- Hg3ZnS2Te2 [P3m1], +1.2% biaxial strain in the (0001) plane: vdW-DF2 volume 33.3 Å³ per atom
- Pb2Cd2SnSe5 [P1]: SG4 (remark: doubtful: it includes the strain energy of another functional's geometry) energy relative to the C2/m order -1.584 meV/atom
- Xe [Im-3m]: HSE06+D3 theoretical smallest direct gap 7.379 eV, energy relative to the fcc structure 4.55 meV/atom [measured: Xe (Fm-3m): band gap = 9.3 eV (exciton series limit in absorption and reflection)]
- tetragonal FeBaO2H [P4/mmm], spins parallel: GGA-PBEsol lattice constant a 3.885 Å, lattice constant c 3.816 Å, density 6.522 g/cm³, mean distance to the nearest neighbour 2.085 Å
- W2B [I4/mcm], at 3 GPa: r²SCAN density of states within about 0.2 eV of the Fermi level 0.531 states/eV per atom
- orthorhombic InSc2Y2N5 [Immm]: r²SCAN onset of strong absorption (10 per μm) 2.141 eV, reflectance at 589 nm 31.39 %, refractive index at 589 nm 3.489, extinction coefficient at 589 nm 0.434, refractive index at 193 nm 2.280, extinction coefficient at 193 nm 1.900
- TaRh5 [Cmmm]: PET-OMat-S (machine-learned potential) energy of formation -0.38 eV per atom
- tetragonal Mn8Ge [I4/mmm], -1.6% biaxial strain in the (001) plane: PET-OMat-S (machine-learned potential) volume 11.0 Å³ per atom
- tetragonal SmTeF [P4/nmm]: r²SCAN density of states within about 0.2 eV of the Fermi level 1.055 states/eV per atom, spin polarisation near the Fermi level 65.32 %, largest spin moment on one atom 5.176 μB
- tetragonal CoPd2Zr [P4/mmm]: DFT-LDA net moment 0.17 μB per atom
- rhombohedral VTi3C3N [R3m]: optB86b-vdW (remark: doubtful: it includes the strain energy of another functional's geometry) energy of formation -1.12 eV per atom
- tetragonal BiCu3Se4 [I-42m]: vdW-DF-cx density of states within about 0.2 eV of the Fermi level 0.608 states/eV per atom
- GaAl2B2Sb5 [R3m]: r2SCAN+D3(BJ) energy of formation 0.17 eV per atom
- tetragonal Pt4Fe2MoCu [P4/mmm], +1.5% biaxial strain in the (001) plane: HSE net moment 0.95 μB per atom
- tetragonal Ir2TaMg [P4/mmm]: HSE lowest optical phonon at the zone centre (negative if imaginary) 109.8 cm⁻¹
- trigonal NiCo6Ge4 [P3m1]: GGA-PBEsol lowest optical phonon at the zone centre (negative if imaginary) 73.52 cm⁻¹